crystal, space group, functional, result, measured
Co2TiY2, #71, r²SCAN, states at the Fermi level per eV per atom of its element (Y 4d) 0.61; states at the Fermi level per eV per atom of its element (Ti 3d) 0.72; states at the Fermi level per eV per atom of its element (Co 3d) 0.48, -
VPbF6, #2, r2SCAN+U, magnetisation 0.097 T, -
lintisite (Na3LiTi2Si4O14·2H2O), -, r²SCAN, mean Bader basin volume (Na) 8.3 Å³; mean Bader basin volume (Li) 3.2 Å³; mean Bader basin volume (Ti) 6.9 Å³; mean Bader basin volume (H) 2.0 Å³; mean Bader basin volume (Si) 2.8 Å³; mean Bader basin volume (O) 16.0 Å³, -
BaU2Te5, I4/mcm, r2SCAN+rVV10, bulk modulus 42 GPa, -
Y3Sr2Te6, #12, r2SCAN+rVV10, elastic constant (C44) 31.5 GPa; elastic constant (C55) 32.2 GPa; elastic constant (C66) 26.2 GPa; elastic constant (C15) -14.4 GPa; elastic constant (C25) 12.6 GPa; elastic constant (C35) -0.8 GPa, -
MoUSrO6, #15, r2SCAN+U shifted to the HSE06 gap, refractive index at 589 nm (at 8° from c) 1.97; refractive index at 589 nm (along b) 2.39; refractive index at 589 nm (nearly perpendicular to the bc plane) 2.54, -
AlY2LiO, #123, r²SCAN, quadrupole coupling size (O) 0.070 MHz; highest NQR line (O) 0.021 MHz, -
2H-PbI2, -, r²SCAN, r2SCAN gap without the coupling 2.63 eV, "band gap 2.55 eV (a direct gap, at about 4 K, from the exciton series)"
LaCaTeSe, #160, r2SCAN+rVV10, absorption of a small sphere in water (400 to 700 nm) 8.4 μm²/μm³; absorption of a small sphere in water (700 to 1350 nm) 22 μm²/μm³, -
In5Rh2Sc4, #10, r²SCAN, reflectance (450 nm) 48 %; reflectance (550 nm) 53 %; reflectance (633 nm) 59 %; reflectance (650 nm) 60 %, -
Tl2CrS3, C2/c, r2SCAN+rVV10, electron density of states mass 3.6 m_e; effective density of conduction states at 300 K 1.7e+20 per cm³; distance to the next conduction band of its spin 0.00 eV; hole mass 0.75 m_e; hole density of states mass 0.89 m_e; effective density of valence states at 300 K 2.1e+19 per cm³, -
CeLiCs2Cl6, #225, HSE06, theoretical least direct gap 4.83 eV, -